{"compound": "Ga3Al2As4Sb", "space_group": "Cm", "method": "PBEsol+D3", "computed band-gap energy [eV]": 0.69}
{"compound": "TaMoTe4", "space_group": "Amm2", "method": "hybrid DFT (HSE06)", "computed band-gap energy [eV]": 0.00}
{"compound": "hexagonal ZnTe", "space_group": "P63mc", "system": "+1% strain applied along the [11-20] axis", "method": "hybrid DFT (HSE06)", "computed band-gap energy [eV]": 2.14, "lab value": "ZnTe (P63mc): band gap 2.3 eV (nanostructure, micro-photoluminescence of single nanowires at room temperature)"}
{"compound": "ScTi2N3", "space_group": "P-3m1", "method": "DFT (PBEsol)", "computed band-gap energy [eV]": 0.00}
{"compound": "MnTe", "space_group": "F-43m", "system": "-0.75% biaxial strain in the (111) plane", "method": "hybrid DFT (HSE06)", "remark": "doubtful", "computed band-gap energy [eV]": 1.16, "lab value": "MnTe (zincblende, F-43m): band gap 3.2 eV (film, metastable, MBE-grown)"}
{"compound": "Ag7In", "space_group": "Fmmm", "method": "TPSS", "computed band-gap energy [eV]": 0.00}
{"compound": "NaCaTlSi", "space_group": "F-43m", "method": "HISS", "computed band-gap energy [eV]": 0.35}
{"compound": "Ba3MnSb2O6", "space_group": "P-3m1", "system": "at 9 GPa", "method": "DFT (r2SCAN)", "computed band-gap energy [eV]": 0.00}
{"compound": "LaAu3Al2", "space_group": "P6/mmm", "method": "HSE12s", "computed band-gap energy [eV]": 0.00}
{"compound": "MnNi14Sn", "space_group": "P4/mmm", "method": "BEEF-vdW", "computed band-gap energy [eV]": 0.00}
{"compound": "δ-WN", "system": "+4.5% strain applied along the [0001] axis", "method": "hybrid DFT (HSE06)", "computed band-gap energy [eV]": 0.00}
{"compound": "Ge6Se5Te", "space_group": "C2/m", "system": "-3% equibiaxial strain in (010), other strain components zero", "method": "DFT (r2SCAN)", "computed band-gap energy [eV]": 0.00}
{"compound": "C5H8O3S2", "space_group": "P21/c", "method": "HSE06+D3", "computed band-gap energy [eV]": 4.18}
{"compound": "Mg3Cu4Al", "space_group": "I4/mmm", "method": "DFT-LDA", "computed band-gap energy [eV]": 0.00}
{"compound": "LaPtAu2", "space_group": "C2/c", "method": "N12-SX", "computed band-gap energy [eV]": 0.00}
{"compound": "MoTaSnS6", "space_group": "Cm", "method": "DFT-LDA", "computed band-gap energy [eV]": 0.00}
{"compound": "Ti5Sn3", "space_group": "P63/mcm", "method": "hybrid DFT (HSE06)", "computed band-gap energy [eV]": 0.00}
{"compound": "KYIn2Cl6", "space_group": "R3", "method": "DFT (r2SCAN)", "computed band-gap energy [eV]": 4.05}
{"compound": "Cd6S2SeTe3", "space_group": "P3m1", "method": "r²SCANh", "computed band-gap energy [eV]": 1.04}
{"compound": "HfZrTi6Mn4", "space_group": "I4/mmm", "system": "at 5 GPa", "method": "hybrid DFT (HSE06)", "computed band-gap energy [eV]": 0.00}
{"compound": "HfTiZr4Si4", "space_group": "P4/m", "system": "+2% biaxial strain parallel to (001)", "method": "hybrid DFT (HSE06)", "computed band-gap energy [eV]": 0.00}
{"compound": "MgSiO3", "space_group": "P21/c", "method": "hybrid DFT (HSE06)", "computed band-gap energy [eV]": 6.74, "lab value": "MgSiO3 (enstatite, Pbca): band gap 8.8 eV (300 K, normal-incidence specular reflectance)"}
{"compound": "HfZrGeO6", "space_group": "I4mm", "method": "r²SCAN+rVV10", "computed band-gap energy [eV]": 0.35}
{"compound": "BaMgZn2", "space_group": "R3m", "system": "-2% uniaxial strain along [0001]", "method": "hybrid DFT (HSE06)", "computed band-gap energy [eV]": 0.00}